Simulation summary

| Compound | Space group | System | Theory | Remark | Volume [Å³/atom] | experiment |
|---|---|---|---|---|---|---|
| tetragonal GaAl4As5 | I-4 | - | PET-MAD-S 1.6 (machine-learned potential) | - | 23 | - |
| tetragonal Ba2InO3F | P4/nmm | (001) in-plane biaxial strain of +1% | WC | - | 17 | - |
| orthorhombic Pb3CdSn2Se6 | Amm2 | - | vdW-DF3-opt1 | - | 27 | - |
| rhombohedral NiB4 | R-3m | (0001) in-plane biaxial strain of +1% | DFT (LDA) | - | 7 | - |
| GeZr3C3Sn | Amm2 | - | PET-MAD-S 1.6 (machine-learned potential) | - | 19 | - |
| trigonal SrCaAu2Ga2 | P-3m1 | - | DFT-r2SCAN | - | 23 | - |
| tetragonal GdVO4 | P4/nbm | - | r²SCANh | - | 12 | GdVO4 (I41/amd): volume 13.86 Å³/atom (293 K, diffraction) |
| cubic HfAuIn | F-43m | - | DFT-HSE06 | - | 22 | - |
| tetragonal Ag4TiTe4 | I-42m | - | GAM | - | 33 | - |
| cubic Zr3W | Pm-3n | - | DFT-HSE06 | - | 21 | - |
| trigonal Cs6OPo2 | P-3m1 | - | r²SCAN+D3(BJ)-ATM | - | 44 | - |
| trigonal Ta2W2S7Se | P3m1 | - | HSE06+D3(BJ) | - | 18 | - |
| Sc2RuIn | P4/mmm | - | LDA+SOC | - | 18 | volume 19.23 Å³/atom (293 K, diffraction) |
| wolframite-type NiWO4 | - | (010) in-plane biaxial strain of +1.5% | DFT-PBEsol | not the ground state | 11 | unstrained NiWO4 (P2/c): volume 10.65 Å³/atom (diffraction) |
| TiPt6Pd | P4/mmm | at 5 GPa | DFT-PBEsol | - | 15 | - |
| monoclinic Zn3Al | C2/m | (010) in-plane biaxial strain of +2% | DFT-r2SCAN | doubtful: the k-mesh, or the interpolation on it, may be too coarse | 15 | - |
| Pt3Au2 | P-3m1 | +1% biaxial strain in the (11-20) plane | PET-OMAD-S (machine-learned potential) | - | 16 | - |
| orthorhombic BaSrGa4S4Se4 | C222 | P = 4 GPa | DFT-HSE06 | - | 24 | - |
| CuPt-ordered Ga2PAs | R3m | - | DFT-r2SCAN | - | 21 | - |
| rhombohedral WMoO6 | R3m | P = 2 GPa | MACE-MPA-0 (machine-learned potential) | - | 14 | - |
| Mg2Zn5S7 | R3m | - | PBEsol+D3(BJ) | - | 20 | - |
| tetragonal TiSi4C5 | I-4 | (001) in-plane biaxial strain of +1.2% | GFN1-xTB (tight binding) | - | 11 | - |
| hexagonal Ti4ZnInN2 | P-6m2 | - | optB88-vdW | - | 14 | - |
| tetragonal Sr2ScO4 | I4/mmm | - | DFT-HSE06 | - | 15 | - |
| L10 VIr | P4/mmm | - | PET-MAD-S 1.6 (machine-learned potential) | - | 14 | volume 13.79 Å³/atom (diffraction) |
| orthorhombic Zr2RuSi2 | Immm | +1% uniaxial strain parallel to [001] | DFT-HSE06 | - | 17 | - |
| ZnWF6 | R-3 | - | DFT-PBEsol | - | 13 | - |
| orthorhombic Li3SbSe2Te2 | Cmm2 | - | HISS | - | 36 | - |
| Tl2ZrF6 | P-3m1 | - | DFT-r2SCAN | - | 17 | - |
| cubic CaMnCr4Se8 | F-43m | -1% uniaxial strain parallel to [111] | HISS | - | 23 | - |
| rhombohedral GaAl4Sb5 | R3m | - | DFT-PBEsol | - | 29 | - |
| rhombohedral Sc4Ir2Cu | R-3m | - | r²SCAN+SOC | - | 19 | - |